Computed values

| Crystal | Space group | Case | Functional | Remark | Result | observed |
|---|---|---|---|---|---|---|
| antifluorite disodium oxide | - | - | PBE | - | volume 14.8 Å³ per atom | volume = 14.25 Å³/atom (diffraction) |
| (001) Ruddlesden-Popper barium orthoplumbate surface | - | d_slab = 19.9 Å | PBE0@PBE | - | calculated band gap 3.14 eV | bulk Ba2PbO4 (I4/mmm): band gap = 1.45 eV (powder, diffuse reflectance) |
| Zn2Ti3O8 | R-3m | neutral Zn-on-Ti antisite, 26-atom cell | PBEsol | - | mean outward shift of the defect site's first shell of neighbours 0.077 Å; largest shift of a host atom 0.185 Å | - |
| diamond cubic Si | Fd-3m | (111) surface, 18.8 Å film, hydrogen-capped | PBEsol | - | electron affinity 3.97 eV | - |
| (010) monoclinic hafnium dioxide surface | P2_1/c | d_slab = 5.2 Å | optB88-vdW | - | electron affinity 1.84 eV | HfO2 (phase not stated): electron affinity = 2.5 eV |
| NaLiSe (sodium lithium selenide) | F-43m | (110)-oriented surface, d_slab = 13.8 Å | LDA | doubtful: the cells may differ in a second way, such as a distortion that only some of them made, so their differences needn't come from the stated change | electron affinity 2.18 eV | - |
| Li2ZrN2 | P-3m1 | (10-11) surface, 10.0 Å film | revPBE | doubtful: it includes the strain energy of another functional's geometry | surface energy 1.86 J/m² | - |
| (11-20) CdGePAs surface | R3m | d_slab = 10.2 Å | r2SCAN | - | ionization potential 4.98 eV | - |
| YSn3 intermetallic | Pm-3m | (111)-oriented surface, d_slab = 10.6 Å | LDA | - | surface energy 0.59 J/m² | - |
| Cd2SeS | P-4m2 | V_Cd[0] center (next to 4 Se), supercell of 24 atoms | MS2 | - | calculated gap between filled and empty levels 0.000 eV | - |
| Ga4Se3S | P3m1 | As_S center, substituted fraction x = 1/4 | MACE-MPA-0+D3(BJ) (machine-learned potential) | - | substitution energy 1.46 eV | - |
| Sc2TaNbO8 (scandium tantalum niobium oxide) | Immm | (001)-oriented surface, d_slab = 3.4 Å | r2SCAN | - | mean distance to the nearest neighbour 2.011 Å; distance between the film's outermost nuclei 2.486 Å; shortest distance between two atoms 1.996 Å | - |
| (0001) hcp copper surface | P6_3/mmc | d_slab = 16.5 Å | PBEsol | - | work function 4.89 eV | Cu (Fm-3m): work function = 4.7 eV (approximate value, photoelectric) |
| Mg2ZnO3 (magnesium zinc oxide) | I4/mmm | (001)-oriented surface, d_slab = 6.3 Å | LDA | - | calculated band gap 2.01 eV | - |
| InGaAlAs3 | - | (010) film, about 10 Å thick ({100} on the underlying tetragonal axes) | HSE06@PBE | - | electron affinity 3.90 eV | - |
| AlCu intermetallic | R-3m | - | LDA | - | density of states within about 0.2 eV of the Fermi level 0.302 states/eV per atom; mean Fermi velocity 9.914 10⁵ m/s | - |
| ZrTaNb2N4 | P3m1 | (11-20) surface, 6.0 Å film | r2SCAN+D3(BJ)-ATM | - | density of states within about 0.2 eV of the Fermi level 0.559 states/eV per atom | - |
| SnSi7Ge8 | I-4m2 | neutral Sn-on-Ge antisite (next to 3 Si and 1 Sn), 32-atom cell | HSEsol | - | calculated widest gap near the Fermi level 0.722 eV; calculated gap between filled and empty levels 0.722 eV | - |
| (100) rutile iridium dioxide surface | - | d_slab = 9.0 Å | optB86b-vdW | - | density of states within about 0.2 eV of the Fermi level 0.724 states/eV per atom | - |
| MoSSe | Cm | 2D sheet, 3-layer-thick film | HSE06@PBE | doubtful | ionization potential 5.28 eV | - |
| (11-20) wurtzite cadmium(II) sulfide surface | P6_3mc | d_slab = 6.2 Å | r2SCAN | - | electron affinity 3.87 eV | CdS (P63mc): electron affinity = 4.8 eV (single crystal, photoemission) |
| InGaPAs | R3m | (11-20) surface, 8.3 Å film | PBE | - | electron affinity 3.92 eV | - |
| arsenic(III) selenide (As2Se3) | C2/m | 2D sheet, 2-layer-thick film | r2SCAN | - | ionization potential 5.30 eV | - |
| (110) CsCl-type YCu surface | - | d_slab = 14.8 Å | MACE-MPA-0 (machine-learned potential) | - | surface energy 0.96 J/m² | - |